At the HSEsol level, Cs₂AlH₃ in Cmcm shows a computed smallest direct band-gap energy E_g,dir of 1.30 eV, a mass density of 3.13 g/cm3 and an energy above the convex hull of competing phases of 35 meV/atom.

At the HSE06 level, cadmium(II) carbonate (CdCO₃) in Pnma shows a computed smallest direct band-gap energy E_g,dir of 5.05 eV.

According to r2SCAN+U, KPdCrF₆ in F4̄3m has a computed smallest direct band-gap energy E_g,dir of 2.31 eV.

According to HSE06, TmMoO₄Cl in C2/m (remark: 4f levels left out) has a computed smallest direct band-gap energy E_g,dir of 4.15 eV.

According to r2SCANh, PbLaO2Cl in P4/nmm has a computed smallest direct band-gap energy E_g,dir of 3.83 eV, a mass density of 6.81 g/cm3 and an energy above the convex hull of competing phases of 23 meV/atom.

According to r2SCAN, Be₃ZrS₄ in P3m1 has a computed smallest direct band-gap energy E_g,dir of 1.30 eV.

According to HSE06, NaCuSc₂S₄ in R3m has a computed smallest direct band-gap energy E_g,dir of 2.52 eV.

At the r2SCANh level, InSbO4 in P-421m shows a computed smallest direct band-gap energy E_g,dir of 2.50 eV, a mass density of 6.89 g/cm3 and an energy above the convex hull of competing phases of 14 meV/atom. Measurements on InSbO4 (tetragonal, P42/mnm) find a density of 6.89 g/cm³ (calculated from lattice parameters).

At the HSEsol level, Ra₂SnBr₃Cl₃ in Pnma shows a computed smallest direct band-gap energy E_g,dir of 4.51 eV, a mass density of 5.43 g/cm3 and an energy above the convex hull of competing phases of 19 meV/atom.

According to HSE06, CrO(OH)₂ in P1 has a computed smallest direct band-gap energy E_g,dir of 0.42 eV.

According to r2SCAN, Rb₂NaCrF₆ in Fm3̄m has a computed smallest direct band-gap energy E_g,dir of 3.57 eV.

According to HSE06, strontium metaniobate (SrNb₂O₆) in P6₃/m has a computed smallest direct band-gap energy E_g,dir of 5.42 eV. When SrNb2O6 (P21/c) is measured, the band gap is 4.18 eV (powder, UV-vis diffuse reflectance absorption edge).

According to HSE06, Tl2CaO4 in Cmcm has a computed smallest direct band-gap energy E_g,dir of 1.32 eV.

According to HSEsol, AgCuSc₂S₄ in P3m1 has a computed smallest direct band-gap energy E_g,dir of 2.74 eV, a mass density of 4.25 g/cm3 and an energy above the convex hull of competing phases of 3 meV/atom.

At the r2SCAN level, BaFeO₃ in C2/m shows a computed smallest direct band-gap energy E_g,dir of 0.26 eV.

According to HSE06, LiBi₂SbO₆ in P2/c has a computed smallest direct band-gap energy E_g,dir of 4.37 eV, a mass density of 6.97 g/cm3 and an energy above the convex hull of competing phases of 77 meV/atom.